Calculated properties

CsPdO6Br (P312); GW (G0W0 from HSE06); computed smallest direct gap: 4.016 eV
half-Heusler LuNiSb (F-43m); r2SCAN; computed smallest direct gap: 1.317 eV
Ga2AlP2As (I-4m2); r2SCAN+D3(BJ); computed smallest direct gap: 1.870 eV
Ca4NPTe (Cmcm); HSE06; computed smallest direct gap: 1.867 eV
tetragonal BaO2 (I4/mmm), +1.5% shear strain between [001] and [110]; r2SCAN; computed smallest direct gap: 2.742 eV
ordered Mg0.4Cd0.6Te (R3m); HSE06; computed smallest direct gap: 1.982 eV; vs lab value: Mg0.4Cd0.6Te (alloy, F-43m): band gap = 2.35 eV (film, 5 K)
CsCaLaI6 (P312); HSE06; computed smallest direct gap: 4.674 eV
ordered Mg0.4Cd0.2Zn0.4Te (Imm2); HSE06; computed smallest direct gap: 2.270 eV
Ba3Hf2O7 (I4/mmm), biaxially strained by +0.75% in the (100) plane; evGW0@r2SCAN; computed smallest direct gap: 5.185 eV
Be4CdTe5 (I-4m2), +0.8% uniaxial strain parallel to [001]; r2SCAN+rVV10; computed smallest direct gap: 2.108 eV
Ga2Te5 (I4/m), -2.4% uniaxial strain parallel to [001]; HSE06; computed smallest direct gap: 1.746 eV; vs lab value: Ga2Te5 (I4/m): smallest direct gap = 1.36 eV (film, optical absorption corrected for scattering)
CuHg2BS4 (I-4), +0.75% uniaxial strain parallel to [100]; r2SCAN; computed smallest direct gap: 0.401 eV